Simulation summary

| crystal | symmetry | system | functional | result | observed |
|---|---|---|---|---|---|
| tetragonal TbS₂ | P4/nmm | - | the free ion's multiplets | free f ion's effective moment at 300 K 9.7 μB | - |
| tetragonal Sc₄NiIr₂ | I4/mmm | - | r2SCAN | net moment 0.0 μB/atom | - |
| zinc-blende ZnPo | - | - | HSE06 | calculated least direct gap 0.42 eV; calculated band gap with spin-orbit coupling 0.00 eV; density 7.10 g/cm³; energy above competing phases -366 meV/atom | density 7.2 g/cm³ (sphalerite) |
| orthorhombic Nd₃CuO | Cmcm | - | r2SCAN | mean ε2 of the transitions between bands from 800 to 2500 nm 32.0; mean absorption of a small sphere in water from 700 to 1350 nm 5.9 μm² per μm³; mean absorption of a small sphere in water from 400 to 700 nm 26.2 μm² per μm³ | - |
| β-Ba₂TiO₄ | - | - | HSE06 | volume 18 Å³/atom | volume 17.61 Å³/atom (diffraction) |
| Cu2Ge | Pnma | - | r2SCAN | energy of formation 0.1 eV/atom | - |
| cubic TaRu₃ | Pm3̄m | - | r2SCAN | bulk modulus 299 GPa | - |
| Ca3Mg2In | P-3m1 | - | r2SCAN | density 2.64 g/cm³; energy above competing phases 31 meV/atom; cohesive energy 2.29 eV/atom; states at Fermi level 0.58 per eV per atom | - |
| trigonal NiRh₂Zn₃ | P3̄m1 | - | r2SCAN | plasma energy in r2SCAN 5.60 eV; resistivity at 300 K of a square wire 8 nm wide in r2SCAN 16.2 μΩ cm; phonon-limited resistivity at 77 K by Ziman's formula in r2SCAN 0.88 μΩ cm; Drude lifetime of the electrons at 300 K in r2SCAN 30.1 fs; rise of the phonon-limited resistivity with temperature at 300 K in r2SCAN 0.357 % per K; ratio of the highest to the lowest resistivity by direction 1.25 | - |
| orthorhombic K₂BaCdP₂ | Pmc2₁ | - | r²SCAN+rVV10 | calculated band gap 0.7 eV | - |
| orthorhombic La₂Pd₄Cu₃(011) | Cmce | - | r2SCAN | work function 3.4 eV | - |
| kesterite-type Cu₂ZnGeS₄ | - | - | r2SCAN | density 4.41 g/cm³; energy above competing phases -6 meV/atom; cohesive energy 3.69 eV/atom | Cu2ZnGeS4 (orthorhombic wurtz-stannite, Pmn21): density 4.35 g/cm³ (calculated from X-ray cell) |
| monoclinic Na₂In₂GeS₆ | Cc | - | r²SCAN+rVV10 | energy of formation -0.9 eV/atom | - |
| InAsTe3 | P21/c | - | HSE06 | calculated least direct gap 1.08 eV | - |
| triclinic Ga₂Ti₂O₇ | P1̄ | - | r²SCAN+U | volume 12 Å³/atom | - |
| triclinic Na₂Cu₅Ge₄O₁₄ | P1̄ | - | r²SCAN+U | largest atomic moment 0.70 μB; magnetisation 0.00 T; lead of parallel spins over the best other order -19 meV per magnetic atom | - |
| tetragonal Ta₅Se₂ | I4/mmm | - | the Boltzmann equation for a metal (on r²SCAN's electron-phonon coupling, with PBEsol's spin-orbit correction) | mean free path of electrons at 300 K in r2SCAN, with any correction for spin-orbit coupling 3.0 nm; phonon-limited resistivity at 300 K in r2SCAN, with any correction for spin-orbit coupling 67.83 μΩ cm; resistivity at 300 K of a square wire 8 nm wide in r2SCAN, with any correction for spin-orbit coupling 58.7 μΩ cm; Drude lifetime of the electrons at 300 K in r2SCAN, with any correction for spin-orbit coupling 6.7 fs; ratio of the highest to the lowest resistivity by direction 7.64; phonon-limited resistivity at 300 K along the best direction 48.18 μΩ cm | - |
| monoclinic Ag₂In | C2/c | - | r2SCAN | density 9.68 g/cm³; energy above competing phases 10 meV/atom; cohesive energy 2.75 eV/atom; states at Fermi level 0.29 per eV per atom | - |
| LiB6 | Pm-3m | - | r2SCAN | least plasma energy over polarisations 5.12 eV; ratio of the second-greatest to the greatest of the three principal plasma energies 1; share of sunlight that a flat surface absorbs 33 %; transmittance of daylight through a film 10 nm thick 95 %; plasmonic quality −ε1/ε2 at 800 nm 7.00; reflectance at 800 nm 91 % | - |
| TlAgHgSe3 | Cm | (110) surface | r²SCAN+rVV10 | surface energy 0.4 J/m2 | - |
| rhombohedral La₆N₅ | R3̄m | - | r²SCAN+rVV10 | density 6.67 g/cm³; energy above competing phases -3 meV/atom; cohesive energy 5.95 eV/atom; states at Fermi level 0.31 per eV per atom | - |
| rhombohedral Ni₃In₂S₂ | R3̄m | - | r²SCAN with the coupling to phonons | Sommerfeld coefficient γ in r2SCAN, with any correction for spin-orbit coupling 8.16 mJ/(mol K²) | - |
| rhombohedral Ti₃N | R3̄c | - | r²SCAN, from the optical spectrum | plasma energy of the free electrons 2.78 eV | - |
| MoOs3 | Pm-3m | - | r²SCAN, from the Fermi surface | mean plasma frequency 7.48 eV | - |